DFT results

ordered CdS0.75Te0.25 [P3m1] by PBEsol (remark: without LO-TO splitting) → ω_max(Γ) 290 cm^-1
AlCaLiF6 [P312] by PBEsol (remark: without LO-TO splitting) → ω_max(Γ) 578 cm^-1
WLi2O4 [Fd-3m], +1.2% (001) biaxial strain by PBEsol (remark: without LO-TO splitting) → ω_max(Γ) 923 cm^-1
ordered In1.5Al0.5O3 [R3] by MACE-MPA-0 (machine-learned potential) (remark: without LO-TO splitting) → ω_max(Γ) 607 cm^-1
B2Te5 [I4/m] by PET-OMat-S (machine-learned potential) (remark: without LO-TO splitting) → ω_max(Γ) 624 cm^-1
AlBN2 [R3m] by PET-MAD-S 1.6 (machine-learned potential) (remark: without LO-TO splitting) → ω_max(Γ) 1048 cm^-1
α-Sn [Fd-3m], +1.6% uniaxial strain parallel to [001] by GFN1-xTB (tight binding) (remark: without LO-TO splitting) → ω_max(Γ) 216 cm^-1 [experiment: Sn (alpha-Sn, diamond structure, Fd-3m): highest zone-centre phonon = 197 cm⁻¹ (film, Raman spectroscopy)]
ordered Sc0.8In0.2N [C2/m] by PET-MAD-S 1.6 (machine-learned potential) (remark: without LO-TO splitting) → ω_max(Γ) 599 cm^-1
ScInZn3O6 [R3m] by SevenNet-0 (machine-learned potential) (remark: without LO-TO splitting) → ω_max(Γ) 627 cm^-1
AlCoRuTa [P4mm], at p = 6 GPa by PBEsol (remark: without LO-TO splitting) → ω_max(Γ) 390 cm^-1
Nb2TaTi3C6 [P-6m2] by PET-OMat-S (machine-learned potential) (remark: without LO-TO splitting) → ω_max(Γ) 827 cm^-1
gahnite (Al2ZnO4), -1.5% (001) biaxial strain by PBE (remark: without LO-TO splitting) → ω_max(Γ) 751 cm^-1 [experiment: unstrained Al2ZnO4 (Fd-3m): highest zone-centre phonon = 758 cm⁻¹ (single crystal, Raman)]
SnZnN2 [R3m] by rev-vdW-DF2 (remark: without LO-TO splitting) → ω_max(Γ) 573 cm^-1
ZrLi5NAs2 [P4/mmm] by MACE-MPA-0 (machine-learned potential) (remark: without LO-TO splitting) → ω_max(Γ) 521 cm^-1
Ti2CaBaO6 [R3m] by PBEsol (remark: without LO-TO splitting) → ω_max(Γ) 812 cm^-1
Cs2NaF3 [P-3m1] by PBEsol (remark: without LO-TO splitting) → ω_max(Γ) 283 cm^-1
cubic perovskite PbSnO3 [Pm-3m] by r2SCAN (remark: without LO-TO splitting) → ω_max(Γ) 698 cm^-1
HfTaC2 [P4/mmm], at 15 GPa by PET-OMAD-S (machine-learned potential) (remark: without LO-TO splitting) → ω_max(Γ) 685 cm^-1
ZrTiMo2Si8 [Pm] by PET-OMAD-S (machine-learned potential) (remark: without LO-TO splitting) → ω_max(Γ) 432 cm^-1
vacancy-ordered double perovskite PtCs2Cl6 [Fm-3m], +1.5% (001) biaxial strain by PBEsol (remark: without LO-TO splitting) → ω_max(Γ) 333 cm^-1 [experiment: unstrained PtCs2Cl6 (Fm-3m): highest zone-centre phonon = 338.9 cm⁻¹ (low-temperature Raman)]
Ga2CaP2 [P63/mmc] by PET-OMAD-S (machine-learned potential) (remark: without LO-TO splitting) → ω_max(Γ) 308 cm^-1
ZnSiN2 [P3m1], +0.75% (0001) biaxial strain by PET-OMat-S (machine-learned potential) (remark: without LO-TO splitting) → ω_max(Γ) 973 cm^-1
Nb6WC2O5 [P3m1] by PET-OMAD-S (machine-learned potential) (remark: without LO-TO splitting) → ω_max(Γ) 669 cm^-1
2H-AlCuO2 by PBEsol (remark: without LO-TO splitting) → ω_max(Γ) 834 cm^-1 [experiment: AlCuO2 (rhombohedral delafossite, R-3m): highest zone-centre phonon = 767.2 cm⁻¹ (Raman spectroscopy)]
L12 PdCu3 [Pm-3m], +1% biaxial strain in the (111) plane by r2SCAN (remark: without LO-TO splitting) → ω_max(Γ) 241 cm^-1
diamond (C), -0.5% uniaxial strain parallel to [110] by r2SCAN (remark: without LO-TO splitting) → ω_max(Γ) 1337 cm^-1 [experiment: unstrained C (diamond, Fd-3m): highest zone-centre phonon = 1332.3 cm⁻¹ (triply degenerate, only first-order mode, Raman)]
wurtzite LiBr [P63mc], -4.5% uniaxial strain along [1-100] by PBEsol (remark: without LO-TO splitting) → ω_max(Γ) 344 cm^-1 [experiment: LiBr (Fm-3m): highest zone-centre phonon = 171 cm⁻¹ (film, 295 K, far-infrared transmission minimum)]
Rh3Hf [Pm-3m], at p = 15 GPa by PBEsol (remark: without LO-TO splitting) → ω_max(Γ) 242 cm^-1
ZnRhY2 [P4/mmm], +3% (001) biaxial strain by MACE-MPA-0 (machine-learned potential) (remark: without LO-TO splitting) → ω_max(Γ) 159 cm^-1
SnF2 [P41212] by PET-OMat-S (machine-learned potential) (remark: without LO-TO splitting) → ω_max(Γ) 406 cm^-1
AlTi [P-6m2], -2% (0001) biaxial strain by MACE-MPA-0 (machine-learned potential) (remark: without LO-TO splitting) → ω_max(Γ) 226 cm^-1
cubic SrF2, -2% (110) biaxial strain by PET-OMat-S (machine-learned potential) (remark: without LO-TO splitting) → ω_max(Γ) 291 cm^-1 [experiment: unstrained SrF2 (fluorite, Fm-3m): highest zone-centre phonon = 383 cm⁻¹ (300 K)]